Within r2SCAN+rVV10, CCs2I18Zr7 (space group R-3) is found to have a cell volume per atom of 35 Å³/atom.
Within DFT-r2SCAN, Ca2CuNSe (space group P4/mmm) is found to have a cell volume per atom of 18 Å³/atom.
GeS2SeY4 (space group P2/m) was studied in DFT-r2SCAN, where its cell volume per atom equals 23 Å³/atom.
Within DFT-r2SCAN, AlLa5Pd2 (space group I4/mcm) is found to have a cell volume per atom of 29 Å³/atom.
Within DFT-r2SCAN, Co5Mo2Rh (space group Amm2) is found to have a cell volume per atom of 12 Å³/atom.
Ca2Cu3O10Ra2Tl2 (space group Imm2) was studied in DFT-r2SCAN, where its cell volume per atom equals 15 Å³/atom.
Within r2SCAN+U, Cl3LiV (space group C2/m) is found to have a cell volume per atom of 21 Å³/atom.
InS2Zr (space group P-3m1) was studied in DFT-r2SCAN, where its cell volume per atom equals 23 Å³/atom.
Within DFT-r2SCAN, Ga2SrY (space group P4/mmm) is found to have a cell volume per atom of 26 Å³/atom.
Within r2SCAN+rVV10, CdCl6LiY (space group P-31c) is found to have a cell volume per atom of 24 Å³/atom.
Within r2SCAN+rVV10, CeLiPbSe3 (space group P21/m) is found to have a cell volume per atom of 27 Å³/atom.
AgCZr2 (space group Cmcm) was studied in DFT-r2SCAN, where its cell volume per atom equals 17 Å³/atom.
MnPdSi (space group P-62m) was studied in DFT-r2SCAN, where its cell volume per atom equals 14 Å³/atom.
Ba4F24HP3 (space group P-1) was studied in DFT-r2SCAN, where its cell volume per atom equals 14 Å³/atom.
Experiment gives CH4NaO7P2Sm (P21/c) a volume of 10.53 Å³/atom (100 K, diffraction). CH4NaO7P2Sm (space group P21/c) was studied in r2SCAN+rVV10, where its cell volume per atom equals 10 Å³/atom.
Within DFT-r2SCAN, Cu9PdRh2 (space group P4/mmm) is found to have a cell volume per atom of 12 Å³/atom.
FeO8Tc2Tl (space group P-1) was studied in r2SCAN+U, where its cell volume per atom equals 17 Å³/atom.
Within DFT-r2SCAN, O6P2Sn (space group C2221) is found to have a cell volume per atom of 16 Å³/atom.
Within DFT-r2SCAN, C6GeMn22 (space group P-1) is found to have a cell volume per atom of 11 Å³/atom.
PdRhZn2 (space group Fm-3m) was studied in DFT-r2SCAN, where its cell volume per atom equals 14 Å³/atom.
K2LiNp3S8 (space group P1) was studied in r2SCAN+rVV10, where its cell volume per atom equals 30 Å³/atom.
Within DFT-r2SCAN, Na2Li8U11W2O44 (space group P-1) is found to have a cell volume per atom of 13 Å³/atom.
Measurements on Ta3Au (Pm-3n) find a volume of 17.78 Å³/atom (diffraction). Within DFT-r2SCAN, Ta3Au (space group P4/mmm) is found to have a cell volume per atom of 18 Å³/atom.
Within DFT-r2SCAN, B2 AlOs is found to have a cell volume per atom of 13 Å³/atom.
Within DFT-r2SCAN, La6N3SeS2 (space group C2/m) is found to have a cell volume per atom of 22 Å³/atom.
Within DFT-r2SCAN, K2O3Th (space group C2/m) is found to have a cell volume per atom of 19 Å³/atom.
B8La2Ru7 (space group P42/m) was studied in DFT-r2SCAN, where its cell volume per atom equals 12 Å³/atom.
CoCuF6Li2 (space group P21/c) was studied in r2SCAN+U, where its cell volume per atom equals 10 Å³/atom.
C16H16N2O2S (space group P-1) was studied in r2SCAN+rVV10, where its cell volume per atom equals 9 Å³/atom.
Within DFT-r2SCAN, Cs3SmF6 (space group C2/m) is found to have a cell volume per atom of 25 Å³/atom.
Within DFT-r2SCAN, Ga2S2Se (space group Cc) is found to have a cell volume per atom of 23 Å³/atom.
In experiments on AuCaGe (Pnma), the volume is 20.76 Å³/atom (diffraction). Within DFT-r2SCAN, AuCaGe (space group Pnma) is found to have a cell volume per atom of 21 Å³/atom.